MgZnO2 (space group Pmmn) was studied in PBE, where its volume equals 10 Å³/atom.
Cu2InAlO4 (space group C2/m) was studied in SevenNet-l3i5 (machine-learned potential), where its volume equals 12 Å³/atom.
Ru2GeSi (space group P21) (uniaxial [010] strain of +1.6%) was studied in PBE, where its volume equals 14 Å³/atom.
Within PBEsol, La2YAlO6 (space group P3m1) is found to have a volume of 14 Å³/atom.
NaFeAs (sodium iron arsenide) (space group P4/nmm) (uniaxial [001] strain of -1%) was studied in PET-OMat-S (machine-learned potential), where its volume equals 18 Å³/atom.
Within WC, LiInO2 (lithium indium oxide) (space group P-6m2) (4 GPa, relaxed from P3m1) is found to have a volume of 12 Å³/atom.
Within PBE, ZrNbN2 (space group P4/mmm) (biaxially strained by -1.2% in the (110) plane) is found to have a volume of 11 Å³/atom.
Within PBE, InGaAsSb (space group Cm) (biaxially strained by +1% in the (010) plane) is found to have a volume of 30 Å³/atom.
Within revPBE, LuPd3 (space group Pm-3m) is found to have a volume of 18 Å³/atom. When it is measured, the volume is 16.35 Å³/atom (diffraction).
Within PBE, Co4Ge7Si (space group C2) (uniaxial [100] strain of -1.5%) is found to have a volume of 14 Å³/atom.
InGa2AlAs4 (space group R3m) (-2% uniaxial strain along [0001]) was studied in GFN1-xTB (tight binding), where its volume equals 24 Å³/atom.
Within PET-OMAD-S (machine-learned potential), sodium sulfate-V (biaxially strained by +4.5% in the (001) plane) is found to have a volume of 14 Å³/atom. In the lab, unstrained Na2SO4 (Fddd) shows a volume of 12.67 Å³/atom (diffraction).